monoclinic Cs2GeSe3 in C2/m, monoclinic / r²SCAN+rVV10 / lattice contribution to the thermal conductivity along a at 300 K (Boltzmann transport, r2SCAN functional): 0.32 W/m·K / b-axis lattice thermal conductivity at 300 K from the Boltzmann transport equation with r2SCAN: 0.64 W/m·K / lattice thermal conductivity along [001] at 300 K obtained by solving the BTE with r2SCAN force constants: 0.31 W/m·K / mean free path above which phonons carry half of the heat at 300 K (Boltzmann transport, r²SCAN): 6.0 nm / isotopically pure average lattice thermal conductivity at 300 K (r2SCAN, BTE): 0.46 W/m·K / r2SCAN BTE 4ph share of heat-carrying phonon scattering at T = 300 K: 25.4 %
BaPtAs in P213 / r²SCAN+rVV10 / calculated band gap: 0.00 eV
monoclinic K2CdSnO4 in C2, monoclinic / r²SCAN+rVV10 / cell volume per atom: 17.1 Å³/atom
orthorhombic BaIn2O4 in Pnma, orthorhombic / r²SCAN+rVV10 / total (electronic + ionic) dielectric constant: 13.7
delta′-niobium nitride / r²SCAN, from the optical spectrum / ωp,intra: 3.10 eV; vs experiment: NbN (Fm-3m): plasma energy 7.17 eV (film, 295 K, Drude-Lorentz fit to published optical spectra)
tetragonal Ba4SnSb in I41/amd, tetragonal / r²SCAN+rVV10 / density: 4.62 g/cc / signed distance to the hull of all other phases (positive above): 37 meV atom⁻¹ / cohesive energy: 3.45 eV atom⁻¹ / electronic density of states at the Fermi level N(EF): 0.32 per eV per atom
rhombohedral Sr2IrCu in R3m, rhombohedral / optB86b-vdW / density: 5.92 g/cc / signed distance to the hull of all other phases (positive above): 21 meV atom⁻¹ / electronic density of states at the Fermi level N(EF): 0.47 per eV per atom
(10-3) monoclinic Sr4Cu2O7 surface in P21/c, monoclinic / r2SCAN / specific surface energy: 0.97 J/m^2
(101) tetragonal BeCdSn2P4 surface in I-4, tetragonal / r2SCAN (remark: may be polar) / specific surface energy: 0.90 J/m^2
orthorhombic Sm3NiSi2 in Pnma, orthorhombic, wavelength: 633, thickness: 10 / PBEsol / volume-normalized absorption cross-section of a small spherical particle in water, averaged over λ = 400–700 nm: 17.2 μm² per μm³ / volume-normalized absorption cross-section of a small spherical particle in water, averaged over λ = 700–1350 nm: 5.4 μm² per μm³ / imaginary part of the interband dielectric function averaged over 800–2500 nm: 32.6
trigonal ZnGeTeO6 in P312, trigonal / HSE06 / calculated lowest direct bandgap: 4.14 eV
thortveitite-type magnesium pyroarsenate in C2/m, monoclinic / r²SCANh / calculated lowest direct bandgap: 5.39 eV / calculated energy gap including spin-orbit interaction: 5.39 eV / density: 4.00 g/cc / signed distance to the hull of all other phases (positive above): -7 meV atom⁻¹; vs experiment: density 4.004 g/cm³ (thortveitite type, X-ray density)
monoclinic Ba3MnSb2O9 in C2/c, monoclinic / r²SCAN+U / E_form: -2.48 eV atom⁻¹
trigonal Mg2In2SeS4 in P-3m1, trigonal / rev-vdW-DF2 / magnetization M: 0.00 Bohr magnetons per atom
tetragonal MgHg4Te5 in I-4, tetragonal / r2SCAN / E_form: -0.36 eV atom⁻¹
orthorhombic LiCaSb in Pnma, orthorhombic / r²SCANh / calculated lowest direct bandgap: 1.41 eV / calculated energy gap including spin-orbit interaction: 1.26 eV / density: 3.80 g/cc / signed distance to the hull of all other phases (positive above): -86 meV atom⁻¹